When lithium phosphide (Li$_2$P$_3$) in C2/m (under 3 GPa) is calculated with PET-OMat-S+D3(BJ) (machine-learned potential), the average volume per atom is 16.9 Å³/atom.
When hafnium titanium nitride (Hf$_2$Ti$_3$N$_5$) in R$\bar{3}$m (biaxially strained by +1% in the (0001) plane) is calculated with CHGNet 0.3.0 (machine-learned potential), the average volume per atom is 10.5 Å³/atom.
When cesium platinum iodide (Cs$_2$PtI$_6$) in Fm$\bar{3}$m is calculated with r2SCAN+rVV10, the average volume per atom is 40.7 Å³/atom. Measurements on it find a volume of 40.73 Å³/atom (diffraction).
We ran PET-OMAD-S (machine-learned potential) on niobium tantalum nitride (NbTaN$_2$) in P$\bar{6}$m2 (biaxially strained by -1.5% in the (0001) plane) and found that its average volume per atom is 10.2 Å³/atom.
We ran PBEsol on D019 Ti$_3$Al and found that its average volume per atom is 16.1 Å³/atom. Experiment gives it a volume of 16.72 Å³/atom (300 K, diffraction).
We ran PET-OMAD-S+D3(BJ) (machine-learned potential) on LiInBr$_2$I$_2$ in P2/m (biaxially strained by +1% in the (100) plane) and found that its average volume per atom is 28.7 Å³/atom.
We ran PET-OMat-S (machine-learned potential) on chalcopyrite ZnSnAs2 in I-42d (at 1.5 GPa) and found that its average volume per atom is 25.6 Å³/atom. In the lab, ZnSnAs2 (I-42d) at ambient pressure shows a volume of 25.04 Å³/atom (diffraction).
When magnesium zinc oxide (MgZn$_2$O$_3$) in Cmc2$_1$ (Cmc21 site ordering, fraction of unlike pairs = 44%) is calculated with MACE-MPA-0+D3(BJ) (machine-learned potential), the average volume per atom is 12.0 Å³/atom.